DFT results

| Compound | Symmetry | Functional | Cell volume per atom [A^3/atom] | experiment |
|---|---|---|---|---|
| Ti2Cl3I2Br | Pm | optB88-vdW | 29.2 | - |
| Bi2P2Te3 | C2/m | SevenNet-l3i5 (machine-learned potential) | 28.7 | - |
| CaZn2P2 | C2/m | DFT (r2SCAN) | 19.0 | CaZn2P2 (P-3m1): volume 19.31 Å³/atom (diffraction) |
| CaGa2P2 | P63/mmc | PET-MAD-S 1.6+D3(BJ) (machine-learned potential) | 20.6 | - |
| TiHf2NbSi4 | Pmmm | DFT-PBEsol | 15.9 | - |
| LaYNb2O8 | P2 | DFT-PBEsol | 12.8 | - |
| Ga5P2As2Sb | I-4m2 | PET-OMat-S (machine-learned potential) | 23.7 | - |
| CoCuGe2 | Pmn21 | DFT-PBE | 14.2 | - |
| europium monosulfide | Fm-3m | MACE-MPA-0 (machine-learned potential) | 25.1 | volume 26.58 Å³/atom (diffraction) |
| Y3AlO6 | Cm | DFT-PBEsol | 13.9 | - |
| wolframite-type scandium orthotantalate | - | MACE-MPA-0 (machine-learned potential) | 12.0 | - |
| BiInSe3 | P21/m | PBE+D3 | 27.5 | - |